{"formula": "Mn₃Os", "sg": "No. 71", "xc": "DFT-r2SCAN", "maximum local magnetic moment [μB]": 3.63, "saturation magnetic polarisation Js [T]": 0.00, "absolute spin polarisation at the Fermi level [%]": 0.0, "energy change from FM to the most stable non-FM ordering [meV per magnetic atom]": -314}
{"formula": "Mn₃Ni₈ZnAl₄", "sg": "No. 123", "xc": "DFT-r2SCAN", "maximum local magnetic moment [μB]": 3.67, "saturation magnetic polarisation Js [T]": 0.91, "absolute spin polarisation at the Fermi level [%]": 25, "energy change from FM to the most stable non-FM ordering [meV per magnetic atom]": 20}
{"formula": "K₆Ni₇F₂₁", "sg": "No. 148", "xc": "r²SCAN+U", "remark": "the magnetic order is undecided", "maximum local magnetic moment [μB]": 1.73, "saturation magnetic polarisation Js [T]": 0.24, "absolute spin polarisation at the Fermi level [%]": 100, "energy change from FM to the most stable non-FM ordering [meV per magnetic atom]": -4}
{"formula": "MnTa2O6", "sg": "P42/mnm", "xc": "DFT-PBE", "maximum local magnetic moment [μB]": 4.03, "saturation magnetic polarisation Js [T]": 0.00, "energy change from FM to the most stable non-FM ordering [meV per magnetic atom]": -16}
{"formula": "LiNb2Te4", "sg": "P-3m1", "xc": "r²SCAN+D4", "maximum local magnetic moment [μB]": 0.20, "saturation magnetic polarisation Js [T]": 0.00, "absolute spin polarisation at the Fermi level [%]": 0.0, "energy change from FM to the most stable non-FM ordering [meV per magnetic atom]": -0.8}
{"formula": "Na₂UF₆", "sg": "No. 14", "xc": "r²SCAN+U", "remark": "the magnetic order is undecided", "maximum local magnetic moment [μB]": 1.67, "saturation magnetic polarisation Js [T]": 0.16, "energy change from FM to the most stable non-FM ordering [meV per magnetic atom]": 0.0}
{"formula": "thallium manganese chloride", "sg": "No. 62", "xc": "r²SCAN+U+rVV10", "remark": "the magnetic order is undecided", "maximum local magnetic moment [μB]": 4.44, "saturation magnetic polarisation Js [T]": 0.00, "energy change from FM to the most stable non-FM ordering [meV per magnetic atom]": 0.0, "observed": "TlMnCl3 (phase not stated): ordered moment = 4.7 μB (for Mn, 77 K)"}
{"formula": "YMnPt", "sg": "Pnma", "xc": "DFT-r2SCAN", "maximum local magnetic moment [μB]": 4.08, "saturation magnetic polarisation Js [T]": 0.00, "absolute spin polarisation at the Fermi level [%]": 0.0, "energy change from FM to the most stable non-FM ordering [meV per magnetic atom]": -38}
{"formula": "MnCoIrSi", "sg": "F-43m", "xc": "DFT-r2SCAN", "maximum local magnetic moment [μB]": 3.42, "saturation magnetic polarisation Js [T]": 1.18, "absolute spin polarisation at the Fermi level [%]": 100, "energy change from FM to the most stable non-FM ordering [meV per magnetic atom]": 205.9}
{"formula": "NaCr2F6", "sg": "P-31c", "xc": "DFT-PBE", "maximum local magnetic moment [μB]": 2.89, "saturation magnetic polarisation Js [T]": 0.74, "absolute spin polarisation at the Fermi level [%]": 100, "energy change from FM to the most stable non-FM ordering [meV per magnetic atom]": 39}
{"formula": "Mn₃FeH", "sg": "No. 123", "xc": "DFT-r2SCAN", "maximum local magnetic moment [μB]": 3.71, "saturation magnetic polarisation Js [T]": 1.24, "absolute spin polarisation at the Fermi level [%]": 21}
{"formula": "Ba₃Fe₈As₈", "sg": "No. 123", "xc": "DFT-r2SCAN", "maximum local magnetic moment [μB]": 2.90, "saturation magnetic polarisation Js [T]": 0.00, "absolute spin polarisation at the Fermi level [%]": 0.0, "energy change from FM to the most stable non-FM ordering [meV per magnetic atom]": -271}
{"formula": "Ca2MnWO6", "sg": "P21/c", "xc": "r²SCAN+rVV10", "maximum local magnetic moment [μB]": 4.06, "saturation magnetic polarisation Js [T]": 0.00, "energy change from FM to the most stable non-FM ordering [meV per magnetic atom]": -23, "observed": "ordered moment = 4.91 μB (for Mn, 1.9 K, neutron powder diffraction)"}
{"formula": "europium(II) metaborate", "sg": "No. 15", "xc": "DFT-r2SCAN", "remark": "the magnetic order is undecided", "maximum local magnetic moment [μB]": 6.76, "saturation magnetic polarisation Js [T]": 0.96, "energy change from FM to the most stable non-FM ordering [meV per magnetic atom]": 0.0}
{"formula": "Cr₂O₃F", "sg": "No. 26", "xc": "r²SCAN+U", "maximum local magnetic moment [μB]": 2.26, "saturation magnetic polarisation Js [T]": 0.91, "absolute spin polarisation at the Fermi level [%]": 100, "energy change from FM to the most stable non-FM ordering [meV per magnetic atom]": 15}
{"formula": "Ti2NiAl3", "sg": "Cmcm", "xc": "DFT-r2SCAN", "remark": "the magnetic order is undecided", "maximum local magnetic moment [μB]": 0.71, "saturation magnetic polarisation Js [T]": 0.00, "absolute spin polarisation at the Fermi level [%]": 0.0, "energy change from FM to the most stable non-FM ordering [meV per magnetic atom]": -1}
{"formula": "CoTcCl₅", "sg": "No. 12", "xc": "r²SCAN+U+rVV10", "maximum local magnetic moment [μB]": 2.64, "saturation magnetic polarisation Js [T]": 0.00, "energy change from FM to the most stable non-FM ordering [meV per magnetic atom]": -13}
{"formula": "MnFeGe", "sg": "No. 62", "xc": "DFT-r2SCAN", "maximum local magnetic moment [μB]": 3.37, "saturation magnetic polarisation Js [T]": 1.58, "absolute spin polarisation at the Fermi level [%]": 8, "energy change from FM to the most stable non-FM ordering [meV per magnetic atom]": 99.6}
{"formula": "chromium(III) iodide", "sg": "No. 148", "xc": "r²SCAN+rVV10", "maximum local magnetic moment [μB]": 3.07, "saturation magnetic polarisation Js [T]": 0.26, "energy change from FM to the most stable non-FM ordering [meV per magnetic atom]": 4, "observed": "ordered moment = 3 μB (for Cr, 4 K, neutron powder diffraction), saturation magnetisation = 0.269 T (BiI3 type)"}
{"formula": "ZrTaS₃", "sg": "No. 162", "xc": "DFT-PBE", "maximum local magnetic moment [μB]": 0.24, "saturation magnetic polarisation Js [T]": 0.00, "absolute spin polarisation at the Fermi level [%]": 0.0, "energy change from FM to the most stable non-FM ordering [meV per magnetic atom]": 0.0}
{"formula": "CsCuCl5", "sg": "C2/c", "xc": "DFT-PBE", "maximum local magnetic moment [μB]": 0.51, "saturation magnetic polarisation Js [T]": 0.05, "energy change from FM to the most stable non-FM ordering [meV per magnetic atom]": 0.0}
{"formula": "CrVO3", "sg": "R-3", "xc": "DFT-r2SCAN", "maximum local magnetic moment [μB]": 2.32}
{"formula": "Na₂AgF₄", "sg": "No. 14", "xc": "DFT-r2SCAN", "maximum local magnetic moment [μB]": 0.56, "saturation magnetic polarisation Js [T]": 0.00, "energy change from FM to the most stable non-FM ordering [meV per magnetic atom]": -1}
{"formula": "L21 Ru₂MnGa", "xc": "DFT-r2SCAN", "maximum local magnetic moment [μB]": 3.02, "saturation magnetic polarisation Js [T]": 0.00, "absolute spin polarisation at the Fermi level [%]": 0.0, "energy change from FM to the most stable non-FM ordering [meV per magnetic atom]": -46}
{"formula": "UBN", "sg": "No. 63", "xc": "DFT-r2SCAN", "maximum local magnetic moment [μB]": 1.51, "saturation magnetic polarisation Js [T]": 0.00, "absolute spin polarisation at the Fermi level [%]": 0.0, "energy change from FM to the most stable non-FM ordering [meV per magnetic atom]": -46}
{"formula": "KU₂Se₆", "sg": "No. 71", "xc": "DFT-r2SCAN", "remark": "the magnetic order is undecided", "maximum local magnetic moment [μB]": 2.02, "saturation magnetic polarisation Js [T]": 0.19, "absolute spin polarisation at the Fermi level [%]": 25, "energy change from FM to the most stable non-FM ordering [meV per magnetic atom]": 0.0}
{"formula": "Y₄MnFe₃O₁₂", "sg": "No. 14", "xc": "DFT-HSE06", "maximum local magnetic moment [μB]": 3.97, "saturation magnetic polarisation Js [T]": 0.00, "energy change from FM to the most stable non-FM ordering [meV per magnetic atom]": -232}
{"formula": "KCrOF₂", "sg": "No. 51", "xc": "DFT-PBE", "maximum local magnetic moment [μB]": 2.07, "saturation magnetic polarisation Js [T]": 0.00, "energy change from FM to the most stable non-FM ordering [meV per magnetic atom]": -188.7}
{"formula": "KMnPdF₅", "sg": "No. 38", "xc": "r²SCAN+U", "maximum local magnetic moment [μB]": 4.16, "saturation magnetic polarisation Js [T]": 0.00, "energy change from FM to the most stable non-FM ordering [meV per magnetic atom]": -159}
{"formula": "ZrCoSn", "sg": "No. 189", "xc": "DFT-r2SCAN", "maximum local magnetic moment [μB]": 1.32, "saturation magnetic polarisation Js [T]": 0.00, "absolute spin polarisation at the Fermi level [%]": 0.0, "energy change from FM to the most stable non-FM ordering [meV per magnetic atom]": -90}
{"formula": "Zr₂Mn₃Be", "sg": "No. 166", "xc": "DFT-r2SCAN", "maximum local magnetic moment [μB]": 3.28, "saturation magnetic polarisation Js [T]": 0.00, "absolute spin polarisation at the Fermi level [%]": 0.0, "energy change from FM to the most stable non-FM ordering [meV per magnetic atom]": -59.5}
{"formula": "Np₂Rh₂Sn", "sg": "No. 127", "xc": "DFT-PBE", "maximum local magnetic moment [μB]": 3.18, "saturation magnetic polarisation Js [T]": 0.00, "absolute spin polarisation at the Fermi level [%]": 0.0, "energy change from FM to the most stable non-FM ordering [meV per magnetic atom]": -18}